* cubic spinel Al2ZnS4: r²SCAN DOS effective mass of electrons m_de 0.90 m_e, minimum directional electron effective mass 0.44 m_e, m*_e along the heaviest axis 0.44 m_e, energy separation to the next conduction band at the CBM 0.00 eV, hole DOS mass 5.65 m_e, lowest hole effective mass in any crystal direction 0.75 m_e
* PdSr2C3 in P3m1, #156: r²SCAN V/N 21.0 Å³ per atom
* α-SnSe in Pnma, #62: r²SCAN electron band mass 0.19 m_e
* cubic elpasolite LaLiCs2Br6: G0W0 with spin-orbit coupling calculated electronic band gap 6.69 eV
* Zr2CN in P4/mmm, #123: PBEsol, fully quasi-harmonic direction-averaged CLTE (PBEsol, full QHA, T = 300 K) 6.2 10⁻⁶/K
* AuCu3-type In3Y: r²SCAN minimum plasma frequency over all directions 6.41 eV, plasma frequency maximized over polarization directions 6.41 eV, RMS Fermi velocity v_F,rms 8.79 10⁵ m/s, resistivity–MFP product 11.4 10⁻¹⁶ Ω m², resistivity × electron MFP, best axis 11.4 10⁻¹⁶ Ω m², resistivity × electron MFP, worst axis 11.4 10⁻¹⁶ Ω m²
* PdMgP in F-43m, #216: r²SCAN formation energy -0.55 eV per atom
* RaPbW2O8 in I-4: r²SCAN ρ_calc 7.79 g/cc, E_compound − E_competing phases 16 meV per atom, cohesive energy (E_coh) 6.02 eV per atom
* Th2La in P4/nmm, #129: r²SCAN ρ_calc 9.96 g/cc, E_compound − E_competing phases 8 meV per atom, cohesive energy (E_coh) 5.27 eV per atom, Fermi-level density of states 1.21 per eV per atom
* RbAuI4O12 in C2, #5: r²SCAN V/N 16.7 Å³ per atom [lab value: volume 16.34 Å³/atom (293 K, diffraction)]
* CdBiO2I in Cmcm, #63: r2SCAN+rVV10 V/N 20.6 Å³ per atom
* SnNaP in R3m, #160: r²SCAN highest hole effective mass in any crystal direction 2.74 m_e, VB1–VB2 splitting at the VBM 1.38 eV, N_v*K* (holes) 19.2